Simulation summary

DFT-PBE predicts that orthorhombic YFO has a formation energy from the elements of -2.4 eV per atom. DFT-PBE gives Ca2Hf5O12 (P1) an energy above the convex hull of competing phases of 20 meV per atom and an energy of cohesion of 7.24 eV per atom. r2SCAN+rVV10 predicts that NbSe2I2 (C2/m) has a density of 5.54 g/cm³, an energy above the convex hull of competing phases of -27 meV per atom and an energy of cohesion of 3.69 eV per atom. DFT (r2SCAN) gives Tl2U2O7 (C2/m) a density of 8.27 g/cm³ and an energy of cohesion of 5.82 eV per atom. r2SCAN+rVV10 gives RbMnCl2F (R3m) a density of 3.20 g/cm³, an energy above the convex hull of competing phases of 70 meV per atom and an energy of cohesion of 3.83 eV per atom. r2SCAN+D4 gives CCl2OS (P2_1/c, #14) a formation energy from the elements of -0.5 eV per atom. Experiment gives WSi2 (I4/mmm) a formation enthalpy of -94.1 kJ/mol, or -0.325 eV/atom (298 K). DFT (r2SCAN) gives tetragonal WSi2 (I4/mmm) a formation energy from the elements of -0.3 eV per atom. r2SCAN+U predicts that LaNaO4V (P4/nmm, #129) has a maximum local moment m_max of 0.69 μB, a saturation magnetic polarisation Js of 0.00 T and a lowest energy among non-FM spin configurations, referenced to FM of -54.3 meV per magnetic atom. When Fe3B (phase not stated) is measured, the saturation magnetisation is 1.6 T (spontaneous magnetisation, approximate). DFT-PBE predicts that orthorhombic triiron boride has a maximum local moment m_max of 2.23 μB, a saturation magnetic polarisation Js of 1.80 T, a spin polarization ratio at the Fermi energy (absolute value) of 22 % and a lowest energy among non-FM spin configurations, referenced to FM of 134 meV per magnetic atom. r2SCAN+rVV10 predicts that CaBiO2Cl (Pnma) (no spin) has a formation energy from the elements of -2.2 eV per atom. r2SCAN+U predicts that FeInO5Sr2 (Pnma, #62) has a formation energy from the elements of -2.4 eV per atom. hybrid DFT (HSE06) predicts that GeVO3 (R-3) has a bandgap calculated with the HSE06 hybrid functional of 2.54 eV. DFT (r2SCAN) gives Pd3Pt3SiSn2 (P-62m, #189) (non-spin-polarized) a formation energy from the elements of -0.6 eV per atom. Experiment gives Cs2S2O6 (hexagonal) a density of 3.503 g/cm³ (293 K, X-ray). r2SCAN+rVV10 gives caesium dithionate (P6_3mc, #186) a density of 3.68 g/cm³, an energy above the convex hull of competing phases of 21 meV per atom and an energy of cohesion of 4.31 eV per atom. DFT (r2SCAN) predicts that cubic arsenic(III) oxide has an ion-clamped dielectric constant (r²SCAN) of 3.20. DFT-PBE predicts that CrCsTe2 (R-3m, #166) has a magnetization M of 0.0 μB per atom. When LiInW2O8 (C2/c) is measured, the volume is 11.47 Å³/atom (293 K, diffraction). hybrid DFT (HSE06) predicts that LiInW2O8 (C2/c) has an average volume per atom of 12 Å³ per atom. r2SCAN+rVV10 gives CaN2Os (R-3m, #166) a density of 9.36 g/cm³, an energy above the convex hull of competing phases of 157 meV per atom, an energy of cohesion of 5.49 eV per atom and a density of states at the Fermi level of 0.29 per eV per atom. DFT (r2SCAN) predicts that hR24-tungsten triboride has a B0 of 300 GPa. In the lab, PtS (cooperite, P42/mmc) shows a formation enthalpy of -81.6 kJ/mol. r2SCAN+rVV10 predicts that platinum monosulfide (P4_2/m, #84) has a formation energy from the elements of -0.5 eV per atom. hybrid DFT (HSE06) predicts that FeNa2O4Sc (P2/m, #10) has a theoretical band gap Eg of 3.7 eV. r2SCAN+U predicts that F6MnNi (R-3, #148) has a maximum zone-center phonon frequency without the nonanalytic correction of 616 cm⁻¹. r2SCAN+rVV10 gives hafnium carbodiimide (P2/m, #10) a magnetization M of 0.0 μB per atom. DFT-PBE gives Ba2NiO6Rh (Fm-3m, #225) a density of 6.76 g/cm³, an energy above the convex hull of competing phases of 141 meV per atom, an energy of cohesion of 4.83 eV per atom and a density of states at the Fermi level of 0.22 per eV per atom.